First-principles data

Task: estimate the hybrid DFT (HSE06) result for W<sub>3</sub>Si<sub>6</sub>C<sub>6</sub>N<sub>14</sub> [P-62m].
Answer: theoretical minimum vertical gap between the valence and conduction bands 1.57 eV

Task: estimate the r2SCAN linear response, Monte Carlo result for the strontium chromium ruthenium oxide Sr2CrRuO6 [No. 148] (transition: Curie).
Answer: T<sub>C</sub> from linear-response J<sub>ij</sub> 545 K

Task: estimate the DFT (r2SCAN) result for MnRhIr [P4/mmm].
Answer: maximum atomic magnetic moment μ<sub>max</sub> 3.61 μB, saturation magnetic polarisation J<sub>s</sub> 0.00 T, unsigned degree of spin polarisation at E<sub>F</sub> 0.0 % and energy gain of the FM state over the most stable alternative spin configuration -243.8 meV per magnetic atom

Task: estimate the DFT (r2SCAN) result for La<sub>2</sub>InAs [Cmcm].
Answer: ρ 6.11 g/cm^3, formation energy ΔE<sub>cp</sub> relative to the most competing phases 32 meV per atom, cohesive energy (E<sub>coh</sub>) 4.49 eV per atom and N(E<sub>F</sub>) 0.68 per eV per atom

As measured, LuSF (R-3m) has a volume of 18.72 Å³/atom (diffraction).
Q: What does DFT-PBE give for LuSF [P6<sub>3</sub>mc]?
A: The volume is 19 Å³ per atom.

Q: What does r2SCANh give for Lu<sub>3</sub>Hf<sub>4</sub>Nb<sub>3</sub>O<sub>20</sub> [P-1]?
A: The theoretical bandgap energy is 4.9 eV.

Q: What does DFT (r2SCAN) give for LuBeGa [P6<sub>3</sub>/mmc]?
A: The bulk modulus B is 90 GPa.

Task: estimate the PBE linear response, Monte Carlo result for Fe<sub>7</sub>Ni [Im-3m] (transition: Curie).
Answer: T<sub>C</sub> from linear-response J<sub>ij</sub> 889 K